First-principles data

When trigonal Ga5AlN5As (space group P3) is calculated with DD-RSH-CAM+SOC, the computed widest DOS gap near the Fermi level EF is 2.586 eV and the computed HOMO-LUMO gap is 2.586 eV. We ran HISS on neutral V_Sb in tetragonal ordered GaAs0.75Sb0.25 (space group I-42m) (supercell of 40 atoms) and found that its computed widest DOS gap near the Fermi level EF is 1.012 eV, its computed HOMO-LUMO gap is 0.000 eV, its net spin magnetisation per cell is 1 Bohr magnetons and its largest local spin magnetic moment μ_spin is 0.070 Bohr magnetons. Measurements on GaAs0.75Sb0.25 (alloy, F-43m) find a band gap of 1.08 eV (film, 300 K, photoemission). When neutral Al_Ga (site 4 of 7) in trigonal Ga7AlSe7S (space group P3m1) (supercell of 48 atoms) is calculated with rVV10, the computed widest DOS gap near the Fermi level EF is 0.563 eV and the computed HOMO-LUMO gap is 0.563 eV. When F_O (site 4 of 8) in monoclinic LaAlTa2O8 (space group Cm) (6.25% F doping) is calculated with r²SCAN+D3(BJ), the computed widest DOS gap near the Fermi level EF is 3.784 eV and the computed HOMO-LUMO gap is 0.000 eV. We ran r2SCAN on triclinic ordered PbS0.625Se0.375 (space group P-1) and found that its computed widest DOS gap near the Fermi level EF is 0.673 eV and its computed HOMO-LUMO gap is 0.673 eV. When substitutional vanadium on the Ti site in monoclinic Cr2TiO4 (space group C2/c) (1/4 substitution) is calculated with HSE06, the computed widest DOS gap near the Fermi level EF is 2.668 eV, the computed HOMO-LUMO gap is 2.668 eV, the net spin magnetisation per cell is 1 Bohr magnetons and the largest local spin magnetic moment μ_spin is 3.161 Bohr magnetons. When a neutral Ga-on-In antisite (next to 1 In, 1 S and 2 Se) in In3GaSe2S2 (space group Pm) (32-atom cell) is calculated with HSE06+D3(BJ), the computed widest DOS gap near the Fermi level EF is 1.427 eV and the computed HOMO-LUMO gap is 1.427 eV. We ran HSE06 on neutral O_i in monoclinic Fr2Se3 (space group Cc) (supercell of 30 atoms) and found that its computed widest DOS gap near the Fermi level EF is 1.766 eV and its computed HOMO-LUMO gap is 1.766 eV. When Hf_Nb in monoclinic yttrium niobate (1/4 substitution) is calculated with HSE06, the computed widest DOS gap near the Fermi level EF is 4.347 eV, the computed HOMO-LUMO gap is 0.394 eV, the net spin magnetisation per cell is 1 Bohr magnetons and the largest local spin magnetic moment μ_spin is 0.366 Bohr magnetons. Experiment gives undoped YNbO4 (monoclinic fergusonite, C2/c) a band gap of 4.56 eV (powder, 300 K, diffuse reflectance). We ran HISS on Cd_Ga (4-fold site) in rhombohedral MgZnGa4O8 (space group R3m) (1/16 substitution) and found that its computed widest DOS gap near the Fermi level EF is 5.006 eV, its computed HOMO-LUMO gap is 0.000 eV, its net spin magnetisation per cell is 1 Bohr magnetons and its largest local spin magnetic moment μ_spin is 0.108 Bohr magnetons. Measurements on undoped Zn0.5Mg0.5Ga2O4 (alloy, spinel, Fd-3m) find an optical gap of 4.75 eV (single crystal, optical absorption). When As substituting for Se in MgCd3SeTe3 (space group Amm2) (1 in 4) is calculated with PBEsol, the computed widest DOS gap near the Fermi level EF is 0.654 eV and the computed HOMO-LUMO gap is 0.000 eV. We ran HSE06 on Ca_Ba in cubic Ba2ZnSn (space group Fm-3m) (1/16 substitution) (remark: doubtful) and found that its computed widest DOS gap near the Fermi level EF is 0.244 eV and its computed HOMO-LUMO gap is 0.244 eV. We ran PBEsol on Mg_In (next to 2 As and 2 P) in tetragonal In5GaP4As2 (space group P-4m2) (1/10 substitution) and found that its computed widest DOS gap near the Fermi level EF is 0.378 eV and its computed HOMO-LUMO gap is 0.000 eV. We ran r2SCAN on tetragonal Ba4Zr3O10 (space group I4/mmm) and found that its computed widest DOS gap near the Fermi level EF is 3.723 eV and its computed HOMO-LUMO gap is 3.723 eV. When Br substituting for O (6-fold site) in BaMg2O3 (space group Immm) (16.7% Br) is calculated with HSE06, the computed widest DOS gap near the Fermi level EF is 3.532 eV and the computed HOMO-LUMO gap is 0.000 eV. When neutral V_Cd (site 3 of 3) in triclinic Cd3HgZnS5 (space group P1) (supercell of 30 atoms) is calculated with r2SCAN, the computed widest DOS gap near the Fermi level EF is 1.363 eV and the computed HOMO-LUMO gap is 0.000 eV.